Within SevenNet-0 (machine-learned potential), fcc Ag is found to have a volume of 18.1 Å³/atom. In experiments on it, the volume is 16.87 Å³/atom (diffraction).

Mo1 S2 Ta1 Te2 (space group P3m1, no. 156) was studied in rev-vdW-DF2, where its volume equals 22.1 Å³/atom.